Formula & Space group & Case & Functional & Remark & Result & observed \\
\hline
Ta3NbSe10 & Pmm2, No. 25 & - & DFT (PBE) & - & electronic DOS in a window of about ±0.4 eV centered on the Fermi energy 0.456 states/eV per atom & - \\
NbMoCN & P3m1 & +1% uniaxial strain along [0001] & DFT (PBEsol) & - & average volume per atom 10.3 Å^3/atom & - \\
InAlN2 & R-3m, No. 166 & - & HSE06@PBE & - & computed energy band gap 3.02 eV & Al0.5In0.5N (alloy, wurtzite, P63mc): optical gap = 2.56 eV (film, sputtered on sapphire, degenerate n-type 10^20-10^21 cm-3, Burstein-Moss shifted) \\
zinc-blende HgSe & - & - & DFT-LDA & - & polycrystalline shear modulus in the Voigt-Reuss-Hill approximation 14.48 GPa; Young's modulus (Voigt–Reuss–Hill average) 40.10 GPa; single-crystal elastic constant C11 67.64 GPa; single-crystal elastic constant C12 52.93 GPa; single-crystal elastic constant C44 22.73 GPa; Poisson's ratio from the Hill-averaged bulk and shear moduli 0.384 & shear modulus = 14.8 GPa (isotropic average of measured elastic constants), C11 = 62.2 GPa (ultrasonic wave velocities), C12 = 51 GPa (single crystal), C44 = 22 GPa (cubic), Poisson's ratio = 0.361 (isotropic average of measured elastic constants) \\
TiTaSi2 & Pm, No. 6 & - & r2SCAN meta-GGA & - & minimum first-shell coordination distance d_min of Si 2.555 Å; distance from silicon to the furthest atom in its first coordination sphere 3.019 Å & - \\
Pb2SiGeO8 & Pm, No. 6 & on the lattice of Sn2SiGeO8 & DFT-LDA & - & computed energy band gap 0.55 eV & - \\
CoSi2 & P6/mmm, No. 191 & - & DFT (PBEsol) & - & ΔE_f 0.22 eV/atom & CoSi2 (Fm-3m): formation enthalpy = -24.6 kcal/mol (298 K) \\
C15 Laves phase BaPd2 & Fd-3m & +2.4% biaxial strain in the (001) plane & RPBE & - & average volume per atom 23.3 Å^3/atom & - \\
GeSSe & - & nanosheet & PW91 & - & electronic DOS in a window of about ±0.2 eV centered on the Fermi energy 0.127 states/eV per atom & - \\
WSeTe & - & sheet, +1% biaxial strain in its plane & WC & - & computed energy band gap 1.24 eV & - \\
HfSiC2 & P-4m2 & - & DFT (PBEsol) & - & single-crystal elastic constant C44 18.14 GPa; Poisson's ratio from the Hill-averaged bulk and shear moduli 0.400; longitudinal wave velocity of the polycrystalline aggregate 5.535 km/s; transverse acoustic velocity v_T in polycrystalline form 2.262 km/s; Debye temperature (elastic) 324.7 K & - \\
TiGeN2O & Cc & +0.75% shear strain between [001] and [100] & DFT (PBE) & doubtful & electron band mass 2.05 m_e & - \\
Li2HfWO6 & R3 & on the lattice of Li2TiWO6 & DFT (PBE) & - & computed direct band gap 3.411 eV & - \\
CdGe2ZnO4 & P4mm & at 3 GPa & rev-vdW-DF2 & - & electronic DOS in a window of about ±0.4 eV centered on the Fermi energy 0.089 states/eV per atom & - \\
Sr2TiNbSe6 & P4/mmm, No. 123 & - & DFT (PBE) & - & ΔE_f -1.17 eV/atom & - \\
Cu2InAlO4 & C2/m & +1.6% uniaxial strain along [010] & DFT-LDA & - & computed energy band gap 1.08 eV & - \\